Computed values

| crystal | space group | theory | isotropic shear modulus [GPa] | isotropic Young's modulus [GPa] | isotropic Poisson's ratio | elastic constant C11 [GPa] | elastic constant C12 [GPa] | elastic constant C13 [GPa] | experiment |
|---|---|---|---|---|---|---|---|---|---|
| calcium titanium silicate | C2/c | HSE06+D3 | 76.6 | 195 | 0.273 | 222 | 83.8 | 67.9 | - |
| Ni3V2O8 | Cmce | optB86b-vdW | 64.6 | 168 | 0.299 | 220 | 97.5 | 94.0 | - |
| chromium gallium carbide | P63/mmc | r²SCANh | 98.9 | 235 | 0.189 | 267 | 77.9 | 47.0 | - |
| half-Heusler niobium iron antimonide | - | r²SCAN0 | 71.7 | 165 | 0.151 | 208 | 14.1 | 14.1 | - |
| tetragonal germania | - | PBEsol | 132 | 332 | 0.259 | 291 | 172 | 167 | shear modulus 150 GPa (tetragonal, isotropic average), Young's modulus 378 GPa (tetragonal), Poisson's ratio 0.26 (tetragonal, isotropic average), C11 337.2 GPa (single crystal, ultrasonics), C12 188.2 GPa (single crystal, ultrasonics), C13 187.4 GPa (single crystal, ultrasonics) |
| cubic rubidium borohydride | F-43m | RPBE | 5.48 | 13.7 | 0.245 | 17.5 | 4.7 | 4.7 | - |
| PbBi2S4 | Pnma | r²SCAN+D4 | 20.3 | 49.1 | 0.211 | 31.6 | 23.8 | -2.7 | - |
| rock-salt lithium iodide | - | r²SCAN+D3 | 15.5 | 37.9 | 0.222 | 41.1 | 13.5 | 13.5 | shear modulus 10.89 GPa (rock salt, single crystal, 295 K, Hill average of single-crystal constants, ultrasonic pulse), Young's modulus 27.45 GPa (NaCl structure, polycrystal, 298 K, Voigt-Reuss-Hill average of single-crystal constants, from single-crystal elastic constants), Poisson's ratio 0.262 (NaCl structure, polycrystal, 298 K, Voigt-Reuss-Hill average of single-crystal constants, from single-crystal elastic constants), C11 28.5 GPa (NaCl type, 298 K, adiabatic), C12 14 GPa (NaCl type, 298 K, adiabatic) |
| zinc-blende mercury selenide | F-43m | BLYP | 13.1 | 34.8 | 0.329 | 43.5 | 29.2 | 29.2 | shear modulus 14.8 GPa (isotropic average of measured elastic constants), Poisson's ratio 0.361 (isotropic average of measured elastic constants), C11 59.5 GPa (single crystal, 298 K), C12 51 GPa (single crystal) |
| scheelite-type barium molybdate | - | PBE | 23.1 | 60.7 | 0.317 | 87.0 | 46.1 | 39.1 | - |
| CsCl-type LaAg | Pm-3m | BLYP | 14.7 | 39.8 | 0.355 | 60.9 | 38.1 | 38.1 | C11 60.3 GPa (270 K, elastic constant measurement), C12 43.2 GPa (270 K, elastic constant measurement) |
| skutterudite LaRu4P12 | - | r²SCAN+D3 | 113 | 280 | 0.240 | 326 | 107 | 107 | - |
| thoria | Fm-3m | PBEsol | 95.3 | 247 | 0.297 | 371 | 119 | 119 | shear modulus 100 GPa (fluorite), Young's modulus 238 GPa (298 K), Poisson's ratio 0.297 (polycrystal, 298 K, resonance), C11 367 GPa (fluorite, single crystal), C12 106 GPa (cubic, single crystal, 298 K) |
| potassium | Im-3m | revPBE+D3 | 1.57 | 4.16 | 0.326 | 4.7 | 3.6 | 3.6 | shear modulus 1.3 GPa (bcc), Young's modulus 3.4 GPa, Poisson's ratio 0.35 (bcc, polycrystal, derived from measured elastic moduli), C11 3.7 GPa (cubic, single crystal, 295 K), C12 3.14 GPa (cubic, single crystal, 295 K) |
| rubidium tetrachlorocuprate | Cmce | r²SCAN+U+rVV10 | 9.01 | 23.7 | 0.317 | 50.4 | 13.5 | 13.5 | - |
| rock-salt strontium oxide | - | optB86b-vdW | 59.0 | 146 | 0.235 | 183 | 45.9 | 45.9 | shear modulus 59 GPa (cubic, 293 K, polycrystal average from single-crystal data), Young's modulus 146.9 GPa (240 K, Hill average of single-crystal elastic constants), Poisson's ratio 0.21 (cubic, polycrystal, 293 K), C11 170 GPa (298 K), C12 42 GPa (single crystal, 200 K) |